DFT results

HSE12 run on beta-acetonitrile (C2H3N) (Cmc21) finished: calculated minimum vertical band gap = 8.880 eV, harmonic mean of the directional hole effective masses = 2.004 m_0
r²SCAN run on scandium digermanate (C2/c) finished: mean atomic volume = 12.5 A^3/atom
r²SCAN run on MnCo5Tl6 (Cmmm), -1% biaxial strain in the (001) plane finished: magnetic moment per atom = 0.93 μ_B/atom
HSE06 run on BaCuPS4 (I-4) finished: formation energy = -0.94 eV atom⁻¹
r²SCAN run on InAl2BN4 (Cm) finished: mean atomic volume = 10.5 A^3/atom
HSEsol run on Au3Sb2 (Ibam) finished: average DOS within approximately ±0.2 eV of the Fermi level = 0.341 states/eV per atom
HSE06 run on Pd4AgGa (Cmmm) finished: mean atomic volume = 15.2 A^3/atom
HSE06 run on ordered Cd0.5Hg0.5Se0.75S0.25 (Pm), in the unit cell of Mg2Hg2Se3S finished: calculated band gap Eg = 0.86 eV
HSE06 run on SbAsTe3 (Pm), Pm ordered phase, 67% dissimilar pairs finished: calculated band gap Eg = 0.24 eV
rVV10 run on cobalt distannide (I4/mcm) finished: average DOS within approximately ±0.2 eV of the Fermi level = 0.508 states/eV per atom
LDA run on HfV2N (Cmmm) finished: calculated band gap Eg = 0.00 eV
PBEsol run on LiBaBiICl5 (P1) finished: electron band mass = 0.72 m_0
PBEsol run on CoInGe (P4/nmm) finished: magnetic moment per atom = 0.19 μ_B/atom
PBEsol run on NaBaCdSb (F-43m) finished: mean atomic volume = 31.3 A^3/atom
r²SCAN run on MnFe11Co4Pd2Ni2 (I4mm) finished: average DOS within approximately ±0.4 eV of the Fermi level = 0.595 states/eV per atom, spin polarisation near the Fermi level = -55.17 %, largest single-site spin moment (m_max) = 3.360 μB
MACE-MPA-0 (machine-learned potential) run on ordered PtSi0.5Sn0.5 (Fdd2) (remark: doubtful: it relaxed to a cell whose proportions differ from the given one's by over 8%; without LO-TO splitting) finished: highest-frequency Γ mode without LO–TO splitting = 349 cm^-1
r2SCAN+rVV10 run on Zr4NbCN4 (R3m) (remark: doubtful: the k-mesh, or the interpolation on it, may be too coarse) finished: average DOS within approximately ±0.2 eV of the Fermi level = 0.315 states/eV per atom
PBEsol+DMFT run on ordered ScZr0.5Ti0.5Co2 (P4/mmm), (100)-plane biaxial strain: +3.6% finished: maximum dynamically screened moment of a d shell in the paramagnetic state = 0.463 μB, largest instantaneous d-shell moment m_inst = 1.629 μB, mass enhancement m*/m = 1.770
r²SCAN run on V2Mn3Au (P63/mmc) finished: mean atomic volume = 12.8 A^3/atom
r²SCAN run on BaSi7P10 (P1) finished: calculated minimum vertical band gap = 1.121 eV
r²SCAN run on Ca2LaYAl4Si4 (C2/m) finished: average DOS within approximately ±0.4 eV of the Fermi level = 0.382 states/eV per atom
r2SCAN+D3(BJ) run on CH2ClI (Pna21) finished: mean atomic volume = 19.8 A^3/atom [expt.: volume = 20.71 Å³/atom (180 K, diffraction)]
HSE06 run on MgZnSiAl2 (I4mm), +3% uniaxial strain along [110], other dimensions held finished: average DOS within approximately ±0.2 eV of the Fermi level = 0.282 states/eV per atom
PET-OMat-S (machine-learned potential) run on MnFeCo3PtNi2 (P2/m), +3.6% (001) biaxial strain, out-of-plane dimension fixed finished: strain energy Es = 36.96 meV atom⁻¹, average of the two in-plane principal stresses (tension taken as positive) = 12.77 GPa